DFT results

crystal, space group, system, functional, remark, result, measured
monoclinic ScAlO3, "C2/m, No. 12", "(001)-oriented surface, d_slab = 6.4 Å", DFT (LDA), -, E_vac − E_VBM 6.66 eV, -
orthorhombic Sc3Hf2ZrFeTe2, "Amm2, No. 38", -, DFT-PBEsol, -, density of states within about 0.4 eV of the Fermi energy 0.986 states/eV per atom; spin polarisation in the vicinity of the Fermi level -0.68 %, -
cubic ordered Zn0.75Cd0.25Se, "P-43m, No. 215", -, PBE+D3(BJ), -, calculated energy gap 1.24 eV, "Zn0.75Cd0.25Se (alloy, F-43m): band gap 2.46 eV (film, 15 K, photoluminescence)"
rhombohedral ordered SnS1.25Se0.75, "R3m, No. 160", -, DFT-PBE, -, calculated largest gap near EF 0.536 eV; calculated ε(lowest unoccupied) − ε(highest occupied) 0.536 eV, "SnS1.25Se0.75 (alloy, P-3m1): optical gap 1.71 eV (300 K, piezoreflectance)"
tetragonal LaPd2Ge2, "I4/mmm, No. 139", "(100)-oriented surface, d_slab = 4.4 Å", WC, doubtful: it includes the strain energy of another functional's geometry, γ_surf 1.24 J/m^2, -
trigonal ordered Sn0.5Si0.125Ge0.375, "P3m1, No. 156", "In atom occupying a Sn lattice site (next to 3 Ge and 1 Sn), 6.25% In-doped, at a (0001) biaxial strain of +3% (ordered structure's axes)", DFT-PBEsol, -, density of states within about 0.4 eV of the Fermi energy 0.173 states/eV per atom, -
C15 TiCo2, Fd-3m, "Zr substituting for Ti, 25% Zr", DFT (r2SCAN), -, density of states within about 0.4 eV of the Fermi energy 1.295 states/eV per atom, -
monoclinic TeSe5, "C2, No. 5", "(100)-oriented surface, d_slab = 10.5 Å", DFT-PBEsol, -, E_vac − E_CBM 4.97 eV, -
orthorhombic ordered AlP0.75As0.25, "I212121, No. 24", -, PET-MAD-S 1.6+D3(BJ) (machine-learned potential), -, ΔHf -0.68 eV atom⁻¹, -
rhombohedral CoNiSi4, "R-3m, No. 166", "Zn atom occupying a Si lattice site (10-fold site), substituted fraction x = 1/16", DFT-PBEsol, -, ΔE_sub 1.05 eV, -
trigonal PbZrBr6, "P312, No. 149", "atomically thin sheet, layer count 1", r2SCAN+D3(BJ), -, average nearest-neighbour interatomic distance 2.687 Å; vertical height h between the lowest and highest atoms 3.102 Å; length of lattice vector a 7.219 Å, -
orthorhombic ordered Si0.5Ge0.5, "Pmma, No. 51", "(100)-oriented surface, film thickness: 7.9 Å, termination: H", HSE06@PBE, -, E_vac − E_CBM 3.07 eV, -
monoclinic Cd5ZnSSe5, "Pm, No. 6", "neutral Cd vacancy (site 5 of 5), 24-atom supercell", DFT-PBE, doubtful, net spin magnetization integrated over the cell 0.263 Bohr magnetons; maximum site-projected spin moment 0.037 Bohr magnetons, -
monoclinic InGaO3, -, "(100)-oriented surface, d_slab = 12.9 Å", PBEsol+D3(BJ), -, E_vac − E_CBM 5.17 eV, -
trigonal ordered Cd0.5Mg0.5Te, "P3m1, No. 156", "Sb atom occupying a Te lattice site (next to 3 Cd and 1 Mg), (0001)-oriented, in-plane biaxial strain of +1.6%, 1 of 18 sites doped", HSE06+D3(BJ), -, calculated largest gap near EF 1.542 eV; calculated ε(lowest unoccupied) − ε(highest occupied) 0.204 eV; net spin magnetization integrated over the cell 1 Bohr magnetons; maximum site-projected spin moment 0.208 Bohr magnetons, -
MgAg2, C2/m, "(110) surface, 11.9 Å film", DFT-PBE, -, vacuum work function 3.78 eV, -